Calculated properties

## Bi3O3(OH)F2 (P1)
G0W0 with spin-orbit coupling results
computed band gap: 4.4 eV

## Li3TaS4 (Pmn2_1)
HSE06 hybrid DFT results
computed band gap: 3.9 eV

## Rb3Sb2Br9 (P-3m1)
HSE06 hybrid DFT results
computed band gap: 2.3 eV
experimental value: optical gap 2.48 eV

## Mg2PdO4 (Imma)
HSE06 hybrid DFT results
computed band gap: 2.5 eV

## PbS (Pnma)
HSE06 hybrid DFT results
computed band gap: 1.7 eV
experimental value: PbS (NaCl type, Fm-3m): band gap 0.42 eV (300 K, direct)

## Ir2Pt2B (P6_3/mmc)
r2SCAN meta-GGA results
computed band gap: 0.0 eV

## BeP2O6 (P4_32_12)
PBE0 results
computed band gap: 8.7 eV

## GeI2 (R-3m)
HSE06 hybrid DFT results
computed band gap: 2.6 eV
experimental value: GeI2 (P-3m1): band gap 2.59 eV (optical measurement)

## Na4EuSi2S6 (C2/m)
DFT (PBE) results
computed band gap: 0.5 eV

## Mg3MnH7 (P6_3/mmc)
r2SCAN meta-GGA results
computed band gap: 2.1 eV

## AlSb2Te2Cl4 (P-1)
HSE06 hybrid DFT results
computed band gap: 1.2 eV

## Ni3Fe2GeO8 (R3m)
r2SCAN+U results
computed band gap: 1.9 eV

## LiCaAlF6 (P4_2nm)
HSE06 hybrid DFT results
computed band gap: 9.6 eV
experimental value: LiCaAlF6 (P-31c): band gap 12.65 eV (single crystal, synchrotron VUV reflection and luminescence excitation spectra)

## Ba3In2P4 (Pnnm)
DD-RSH-CAM with spin-orbit coupling results
computed band gap: 1.2 eV

## NaWF6 (C2/m)
r2SCAN+U results
computed band gap: 2.0 eV

## K2ReBr6 (P2_1/c)
DFT (PBE) results
computed band gap: 1.2 eV